Calculated properties

Formula, Symmetry, Case, Theory, Magnetization M [μ_B/atom], expt.
double perovskite La2FeCoO6, R-3, -, GGA-PBEsol, 0.50, -
YNiGe, P63/mmc, on the lattice of LaNiGe, GGA-PBEsol, 0.00, -
cubic perovskite SrFeO3, Pm-3m, ↑↑↓, r²SCAN, 0.26, "SrFeO3 (Pm-3m): saturation moment per atom 0.7 μB (in a saturating field, 4 K, pulsed-field magnetization along [111])"
CoNi12Li3, P4/mmm, -, HSE06, 0.63, -